NbTlO4 [Pnc2, no. 30] by r²SCAN+D3(BJ)-ATM → static dielectric constant κ 27
AgCNS [R3m, no. 160] by r²SCAN → atomic volume 23 A^3/atom [expt.: AgCNS (C2/c): volume 18.00 Å³/atom (293 K, diffraction)]
Co2MoHf2Ta [Fmm2, no. 42] by PBEsol → resistivity ρ at 300 K 89 micro-ohm cm
NiCuCo2Zr8 [P422, no. 89] by PBEsol → C33 169.4 GPa, C44 29.32 GPa, νH 0.401, aggregate compressional wave velocity VP 4.662 km s⁻¹, aggregate shear-wave velocity VS 1.892 km s⁻¹, ΘD (elastic) 244.5 K